Simulation summary

MACE-MPA-0 (machine-learned potential) gives 4H-SiC a V/N of 11 Å^3/atom. Measurements on SiC (R3m) find a volume of 10.33 Å³/atom (diffraction).
optB88-vdW predicts that a Pb substitutional on In (Pb_In) (site 1 of 2) in ordered In0.5Al0.5P (space group Aem2, orthorhombic) (1-in-8 replacement) (remark: doubtful: it includes the strain energy of another functional's geometry) has a ΔE_sub of 1.4 eV.
GGA-PBEsol predicts that a Sn substitutional on Sb (Sn_Sb) in Sr2SbBr (space group R-3m, rhombohedral) (1-in-7 replacement) has a ΔE_sub of 1.9 eV.
r2SCAN meta-GGA predicts that the (010) surface of IrPTe (space group Pmn21) (4.9 Å film) has an E_surf of 1.3 J m⁻².
r2SCAN+D3(BJ) gives Ag2Se3STa2O14 (space group Pm, monoclinic) (remark: doubtful) a me* of 1.04 m_e.
HSE06 hybrid DFT gives a (100) film of SrAuP (about 8 Å thick (on the ordered crystal's own axes), with Hg for the outermost Au) a theoretical energy gap of 0.0 eV.
r2SCAN+rVV10 gives double perovskite InOsCa2O6 (remark: not the ground state) a maximum local spin moment of 1.625 μ_B.
HSE06 hybrid DFT gives a (010) slab of Rh3Mg2Si (space group Cmmm, orthorhombic) (19.0-Å-thick slab) a DOS near EF (about ±0.2 eV) of 0.220 states/eV per atom.
HSE06 hybrid DFT gives a (110) slab of Mo5W4Zr (space group P4/mmm, tetragonal) (4.5-Å-thick slab) a theoretical energy gap of 0.0 eV.
GGA-PBEsol gives a (010) slab of ordered In0.8Ga0.2P0.8As0.2 (space group Imm2, orthorhombic) (6.2-Å-thick slab) an E_surf of 0.7 J m⁻².
HSE06 hybrid DFT predicts that MoSrF6 (space group I4/m, tetragonal) has a net magnetic moment μ of 0.2 μB per atom.
GAM gives a neutral In-on-Al antisite (next to 4 P) in In5Al2P4Sb3 (space group Cm) (42-atom cell, from the pure elements) (remark: doubtful: it includes the strain energy of another functional's geometry) an E_form of -0.6 eV.